Ti4In2CN in No. 164, -3% uniaxial strain along [11-20]
functional: GGA-PBEsol
cell volume per atom: 14.1 Å³/atom

delta-dinickel silicide, -3% biaxial strain in the (001) plane
functional: GGA-PBEsol
cell volume per atom: 10.3 Å³/atom
expt.: unstrained Ni2Si (Pnma): volume 10.87 Å³/atom (diffraction)